Computed values

* PtPdPb4 (space group P4/mmm): PET-OMAD-S (machine-learned potential) average volume per atom 25.1 Å^3/atom
* cubic ZrC, -2% uniaxial deformation along [111]: r2SCAN meta-GGA average volume per atom 12.9 Å^3/atom [experiment: unstrained ZrC (Fm-3m): volume 12.98 Å³/atom (298 K, diffraction)]
* YCaSeS (space group R3m, No. 160): optB88-vdW average volume per atom 23.4 Å^3/atom
* Al3As2P (space group Imm2): DFT (PBEsol) average volume per atom 22.0 Å^3/atom
* InCuNi2 (space group P4/mmm, No. 123): vdW-DF3-opt2 average volume per atom 13.0 Å^3/atom
* Pd2SrSiP (space group I4mm, No. 107): DFT-LDA average volume per atom 17.2 Å^3/atom
* Cu3K2RbCl6 (space group C2/m, No. 12): DFT (PBEsol) average volume per atom 36.7 Å^3/atom
* Al4NP2As (space group P-4m2, No. 115): GFN1-xTB (tight binding) average volume per atom 19.0 Å^3/atom
* Zn4Au (space group I4/mmm, No. 139): PET-MAD-S 1.6 (machine-learned potential) average volume per atom 15.1 Å^3/atom
* W5AlTa4 (space group P4/mmm, No. 123), +0.5% equibiaxial strain in (001): r2SCAN meta-GGA average volume per atom 16.6 Å^3/atom
* Cd2Ru (space group I4/mcm, No. 140): PET-OMat-S (machine-learned potential) average volume per atom 19.7 Å^3/atom
* Al2GaAs3 (space group P3m1, No. 156): r2SCAN meta-GGA average volume per atom 22.8 Å^3/atom
* Al2GaP2As (space group Imm2, No. 44): DFT (PBEsol) average volume per atom 21.2 Å^3/atom
* Sc2InYN4 (space group C2/m): DFT (PBEsol) average volume per atom 12.3 Å^3/atom
* CsIrTe2 (space group R-3m), +1.5% uniaxial strain along [0001]: r2SCAN meta-GGA average volume per atom 31.3 Å^3/atom
* NiYSi (space group P4/nmm, No. 129): OFR2 average volume per atom 17.4 Å^3/atom